Computed values

CuGeRh2 in Fm-3m, #225 / GGA-PBEsol (remark: without LO-TO splitting) / highest zone-center phonon frequency: 233 cm⁻¹
Ag4Te4Ti in I-42m, #121, (110) in-plane biaxial strain of -1.5% / GGA-PBEsol (remark: without LO-TO splitting) / highest zone-center phonon frequency: 254 cm⁻¹
Ta5W in P-3m1, #164, pressure: 16 GPa / SevenNet-l3i5 (machine-learned potential) (remark: without LO-TO splitting) / highest zone-center phonon frequency: 196 cm⁻¹
BiKO6Zr2 in P4mm, #99, same cell size and shape as KBiTi2O6 / HSE (remark: doubtful: it relaxed to a cell whose proportions differ from the given one's by over 8%) / lowest optical phonon at the zone centre (negative if imaginary): -57.39 cm⁻¹
hcp Ru in P6_3/mmc, #194, +3% [0001] uniaxial strain / HSE / lowest optical phonon at the zone centre (negative if imaginary): 191.5 cm⁻¹
IrTi5 in Cmmm, #65 / r2SCAN-L / formation energy: -0.36 eV per atom
InNi3Sn2 in P6/mmm, #191, (0001) in-plane biaxial strain of +3% / HSE / calculated band gap: 0.00 eV
Zn2SiO4-III in Pnma, +1.5% shear strain between [001] and [010] / HSE / mean distance to the nearest neighbour: 1.725 Å / shortest distance from O to its first shell of neighbours: 1.627 Å / longest distance from O to its first shell of neighbours: 1.633 Å
AlN4Sc3 in I4/mmm, #139, (001) in-plane biaxial strain of +0.5% / HSEsol / calculated band gap: 1.31 eV
BBr3 in P63/m, at 1 GPa / PET-OMAD-S+D3(BJ) (machine-learned potential) (remark: without LO-TO splitting) / highest zone-center phonon frequency: 799 cm⁻¹
CrMo3V6 in Amm2, #38 / PET-OMat-S (machine-learned potential) / volume: 13.9 Å³ per atom
half-Heusler BiRhTi / vdW-DF / elastic constant C44: 24.29 GPa / Poisson's ratio (Hill average): 0.375 / longitudinal speed of sound in a polycrystal: 4.013 km/s / transverse speed of sound in a polycrystal: 1.793 km/s / elastic Debye temperature: 215.7 K
RaS2 in C2/c, #15, biaxially strained by +1.6% in the (001) plane, cell otherwise fixed / TASK / calculated smallest direct gap: 2.639 eV
Na3Se4Ta in I-42m, #121 / r²SCAN / density: 3.660 g/cm³ / mean distance to the nearest neighbour: 2.584 Å / lattice constant a: 6.458 Å / lattice constant c: 12.31 Å / mean distance from Se to its nearest neighbour: 2.399 Å
Be2S4Se3Zn5 in R3m, #160 / GGA-PBEsol / mean electron effective mass: 0.19 electron masses
GaLiSe2 in P-4m2, #115 / GGA-PBEsol / volume: 22.7 Å³ per atom [expt.: GaLiSe2 (Pna21): volume 22.98 Å³/atom (diffraction)]
CuAu-ordered CuInSe2, (001) in-plane biaxial strain of -3% / r²SCAN / lattice constant a: 4.002 Å / lattice constant c: 6.000 Å / density: 5.810 g/cm³ / mean distance to the nearest neighbour: 2.455 Å / shortest distance from Se to its first shell of neighbours: 2.406 Å / longest distance from Se to its first shell of neighbours: 2.602 Å [expt.: unstrained CuInSe2 (chalcopyrite, I-42d): density 5.77 g/cm³]
Ti5Pd in Cmmm / r²SCAN / density: 5.813 g/cm³ / mean distance to the nearest neighbour: 2.731 Å / lattice constant a: 4.419 Å / lattice constant b: 13.84 Å / lattice constant c: 3.229 Å / mean distance from the Ti site to its first shell of neighbours: 2.947 Å
AgAu2Zn in Pm, #6 / r²SCAN / formation energy: -0.10 eV per atom
MoSi2-type Au2Al in I4/mmm, +1% biaxial strain in the (001) plane, other dimensions held / r²SCAN (remark: without LO-TO splitting) / highest zone-center phonon frequency: 176 cm⁻¹
At3Ga2 in I4_1/amd, #141 / r²SCAN (remark: doubtful: the k-mesh, or the interpolation on it, may be too coarse) / density of states within about 0.2 eV of the Fermi level: 0.138 states/eV per atom
Cd3S3SnTe in R3m, #160 / HSE / calculated band gap: 1.98 eV
Ag2Ca3Si in P4/mmm, #123 / GGA-PBEsol (remark: without LO-TO splitting) / highest zone-center phonon frequency: 241 cm⁻¹
AsGa4N3 in P3m1, #156, +3% [1-100] uniaxial strain / r²SCAN (remark: without LO-TO splitting) / highest zone-center phonon frequency: 646 cm⁻¹